At the DFT-PBEsol level, ScHfNO2 [No. 24] (+2% biaxial strain in the (001) plane) shows a volume of 12.3 Å³/atom. According to DFT-PBEsol, Pb3STeSe [C2/m] (-1.2% biaxial strain in the (100) plane) has a volume of 28.7 Å³/atom. According to DFT-PBEsol, Pd4B [No. 166] has a volume of 13.5 Å³/atom. According to DFT-r2SCAN, Ru7Co [No. 225] has a volume of 13.2 Å³/atom. At the CHGNet 0.3.0 (machine-learned potential) level, Rb3CrO4 [No. 121] shows a volume of 21.6 Å³/atom. According to DFT-r2SCAN, vacancy-ordered double perovskite cesium hexachlorostannate has a volume of 31.7 Å³/atom. As measured, it has a volume of 30.78 Å³/atom (diffraction). At the DFT-r2SCAN level, Ag4CuCl5 [No. 160] (+2.4% biaxial strain in the (0001) plane) shows a volume of 24.9 Å³/atom. At the MACE-MPA-0 (machine-learned potential) level, chalcopyrite magnesium germanium arsenide (at 1 GPa) shows a volume of 25.2 Å³/atom.